Task: estimate the WC result for NbWGeC3 in P3m1 (remark: doubtful: it includes the strain energy of another functional's geometry).
Answer: enthalpy of formation 0.4 eV atom⁻¹

Q: What does hybrid DFT (HSE06) give for Mg2Zn2S3Te in Cmmm (on the lattice of Mg2Cd2S3Te)?
A: The DOS near E_F (about ±0.2 eV) is 0.097 states/eV per atom.

Task: estimate the DFT (r2SCAN) result for PbGe2SSe2 in No. 164.
Answer: mean atomic volume 24 Å³ per atom

Q: What does DFT (r2SCAN) give for AgTlSnF6 in No. 149?
A: The relative permittivity ε_r (electronic contribution, averaged over directions) is 2.387, the n_∞ (orientational average) is 1.545 and the birefringence n_∥ − n_⊥ relative to the optic axis is -0.029.

Task: estimate the PBEsol+DMFT result for LaMnFeSn2 in No. 119 (remark: not the ground state).
Answer: calculated electronic band gap 0.0 eV

Q: What does r2SCAN+rVV10 give for Ag2B in No. 225?
A: The DOS near E_F (about ±0.4 eV) is 0.384 states/eV per atom.

Task: estimate the hybrid DFT (HSE06) result for Ni2CuAuSn8 in No. 139.
Answer: enthalpy of formation -0.1 eV atom⁻¹

Q: What does PET-OMAD-S (machine-learned potential) give for AuSbSn in No. 129 (remark: doubtful: it relaxed to a cell whose proportions differ from the given one's by over 8%; without LO-TO splitting)?
A: The maximum zone-center phonon frequency (no LO-TO splitting) is 133 cm-1.

Q: What does DFT (r2SCAN) give for BaCdOPo in No. 186 ((10-10) in-plane biaxial strain of +1.5%)?
A: The mean atomic volume is 30 Å³ per atom.

Q: What does hybrid DFT (HSE06) give for tellurium dioxide (TeO2) in No. 43 (uniaxial strain ε = +1% along [010])?
A: The mean atomic volume is 16 Å³ per atom.
Experimentally, unstrained TeO2 (P41212) has a volume of 14.66 Å³/atom (diffraction).

Q: What does B3LYP give for wurtzite GaN in P63mc (+2.4% uniaxial strain along [1-100], other dimensions held)?
A: The calculated lowest direct band-gap energy E_dir is 3.338 eV.
As measured, unstrained GaN (2H, P63mc) has a band gap of 3.5 eV (2 K, gap at Gamma).

Q: What does DD-RSH-CAM+SOC give for PbHgZn2S4 in No. 160?
A: The calculated lowest direct band-gap energy E_dir is 2.035 eV.

Task: estimate the r2SCAN+D3(BJ) result for Cs2NaInBr3Cl3 in Fmm2.
Answer: effective mass of electrons 0.40 mₑ

Task: estimate the TASK result for AuSbF6 in No. 148.
Answer: effective mass of electrons 0.68 mₑ

Task: estimate the DFT (r2SCAN) result for Lu3InGaN5 in Imm2.
Answer: frequency of the highest optical mode at Γ in the computed cell 623.0 cm-1

Task: estimate the hybrid DFT (HSE06) result for aluminum antimonide (AlSb) in No. 194 (+2% (0001) biaxial strain, out-of-plane dimension fixed).
Answer: lowest ω_opt(Γ) (< 0 if imaginary) 95.76 cm-1